Calculated properties

1. MgPd2Zn5 (space group Pbam): DFT (r2SCAN) computed energy gap 0.00 eV
2. Pd6InBi (space group P4/mmm): hybrid DFT (HSE06) computed energy gap 0.00 eV
3. h-erbium manganite: hybrid DFT (HSE06) (remark: 4f levels left out) computed energy gap 2.64 eV; vs observed: band gap = 1.6 eV (hexagonal, approximate value)
4. Ba3ZnSi2 (space group P21/c): DFT (r2SCAN) computed energy gap 0.53 eV
5. C7H7NO4 (space group Pna21): r²SCAN+rVV10 computed energy gap 2.28 eV
6. La3AgSiS7 (space group P63): hybrid DFT (HSE06) computed energy gap 2.79 eV
7. Ag2IBr (space group I-42d): hybrid DFT (HSE06) computed energy gap 2.43 eV
8. magnesia (MgO) (space group Ibam): hybrid DFT (HSE06) computed energy gap 4.82 eV; vs observed: MgO (Fm-3m): band gap = 7.7 eV (approximate)
9. Zn3BeSe4 (space group I-42m): GW (G₀W₀@r²SCAN) computed energy gap 3.39 eV
10. Ba2YPoO6 (space group R-3): hybrid DFT (HSE06) computed energy gap 0.19 eV
11. Ca3CeTi4O12 (space group Pm): r²SCAN+U computed energy gap 0.00 eV
12. Rb4Cu2BiAs (space group Amm2): hybrid DFT (HSE06) computed energy gap 1.37 eV
13. InBrCl4 (space group C2/c): hybrid DFT (HSE06) computed energy gap 3.78 eV
14. AgCu3Se2 (space group C2/m): hybrid DFT (HSE06) computed energy gap 0.00 eV
15. GaTa2F11 (space group Ibam): hybrid DFT (HSE06) computed energy gap 4.50 eV
16. NaPmTe2 (space group R-3m): hybrid DFT (HSE06) (remark: 4f levels left out) computed energy gap 1.71 eV
17. K2GaI3 (space group Immm): hybrid DFT (HSE06) computed energy gap 3.49 eV
18. BaBiF6 (space group R-3m): hybrid DFT (HSE06) computed energy gap 1.25 eV
19. CaCrCuAs2 (space group I-4m2): hybrid DFT (HSE06) computed energy gap 0.00 eV
20. Rb3GaS3 (space group C2/m): hybrid DFT (HSE06) computed energy gap 3.70 eV
21. Mn2SnSe4 (space group Pnma): hybrid DFT (HSE06) computed energy gap 1.31 eV
22. ZnSnTeO6 (space group P321): DFT (r2SCAN) computed energy gap 2.29 eV
23. Ag2CrF6 (space group P42/mnm): hybrid DFT (HSE06) computed energy gap 0.00 eV
24. Ti6AuC4 (space group Cmcm): DFT (r2SCAN) computed energy gap 0.00 eV
25. Ba3Sb4 (space group Fdd2): hybrid DFT (HSE06) computed energy gap 0.82 eV
26. HoMo2SbO9 (space group C2/c): hybrid DFT (HSE06) (remark: 4f levels left out) computed energy gap 4.21 eV
27. Na3VBr6 (space group C2): hybrid DFT (HSE06) computed energy gap 2.71 eV
28. Tl5AcS4 (space group C2/m): hybrid DFT (HSE06) computed energy gap 1.00 eV
29. CaMn6As4 (space group P-6m2): hybrid DFT (HSE06) computed energy gap 0.22 eV
30. CsAgPSe3 (space group P21/c): r²SCAN+rVV10 computed energy gap 1.81 eV; vs observed: band gap = 2.55 eV (powder, 295 K, diffuse reflectance)
31. CaAlNbO5 (space group C2/c): hybrid DFT (HSE06) computed energy gap 4.79 eV
32. C19H12ClN3O (space group P-1): r²SCAN+rVV10 computed energy gap 2.15 eV